Simulation summary

Calculations on rhombohedral arsenic(III) telluride (ε_biax = -1.6% in the (0001) plane) with r2SCAN+rVV10 yield a V/N of 27.9 Å^3/atom. Experimentally, unstrained As2Te3 (C2/m) has a volume of 28.25 Å³/atom (diffraction).
With hybrid DFT (HSE06), we obtain for InAl2P2As (space group I-4m2) (-2.4% uniaxial strain along [110]) a calculated minimum vertical band gap of 2.455 eV.
With PBEsol+SOC, we obtain for Pr₂Sn₂O₅S₂ (space group I4/mmm, No. 139) (fixed Pr₂Ti₂O₅S₂ cell) a density of states N(E) averaged over approximately E_F ± 0.4 eV of 1.091 states/eV per atom, a maximum atom-resolved spin moment of 1.793 μB and a maximum absolute local orbital moment of 1.651 μB.
With hybrid DFT (HSE06), we obtain for Cd₂Mg₄S₃Se₃ (space group P3m1, No. 156) a calculated bandgap of 2.49 eV.
With MS0, we obtain for TaNbZn₂ (space group P4/mmm, No. 123) a density of states N(E) averaged over approximately E_F ± 0.2 eV of 0.413 states/eV per atom.
Calculations on cubic barium dichloride (space group Fm3̄m, No. 225) with hybrid DFT (HSE06) yield a calculated bandgap of 6.75 eV.
With optB88-vdW, we obtain for CaIn₂Se₄ (space group I422, No. 97) a formation enthalpy of -0.90 eV per atom.
Calculations on In5GaP5As (space group P3m1) with revM06 yield a calculated minimum vertical band gap of 2.373 eV.